Ru2Rh (Cmcm) (-2% biaxial strain in the (100) plane) was studied in PBE, where its density of states within about 0.2 eV of the Fermi energy equals 0.805 states/eV per atom. Within PBE, SnGe$_2$Te$_3$ (#164) (under biaxial strain of +1% in the (0001) plane) is found to have a computed minimum direct energy gap of 0.312 eV. Within revTPSS, ordered Hf$_{0.25}$Zr$_{0.75}$Se$_2$ (#65) (remark: doubtful: it includes the strain energy of another functional's geometry) is found to have a formation energy from the elements of -1.04 eV/atom. Within PBEsol, 15R-SiC (#160) is found to have a direction-averaged hole mass m$_h$ (harmonic mean) of 0.615 m_0. In the lab, SiC (alpha, wurtzite, P63mc) shows a hole mass of 1 m_e (300 K). Within PET-MAD-S 1.6 (machine-learned potential), La$_3$YO$_6$ (#156) (under biaxial strain of -0.5% in the (0001) plane) is found to have an average volume per atom of 15.5 Å³/atom. Within PBEsol, YLuO$_3$ (#194) (-1.2% [0001] uniaxial strain) is found to have an a-axis lattice constant of 3.647 Å, a c-axis length of 12.46 Å, a ρ of 7.218 g cm⁻³, a mean NN distance of 2.168 Å, a minimum first-shell distance around Lu of 2.105 Å and a largest Lu–ligand distance in the first coordination shell of 2.160 Å. Within rev-vdW-DF2, NiI$_2$ (#166) (at 3 GPa) is found to have a total magnetic moment per atom of 0.55 μB/atom. A nanosheet of LiAlCl$_4$ (fixed LiGaCl$_4$ cell) was studied in HSE06, where its computed band gap equals 5.97 eV. Within HSE06@PBE, KO3Br (R3m) is found to have a computed minimum direct energy gap of 4.862 eV. InGaPSb (Pmm2) was studied in PBE, where its average volume per atom equals 28.1 Å³/atom. Within optB88-vdW, ordered Mo$_{0.5}$W$_{0.5}$S$_2$ (#187) (under biaxial strain of +2% in the (0001) plane) is found to have a lowest optical-branch frequency at the BZ center (negative for an imaginary mode) of 28.30 cm⁻¹. Within WC, Ru2GeSi (Pmn21) is found to have a computed band gap of 0.00 eV. When RuSi0.5Ge0.5 (alloy, P213) is measured, the band gap is 0.2 eV (electrical transport).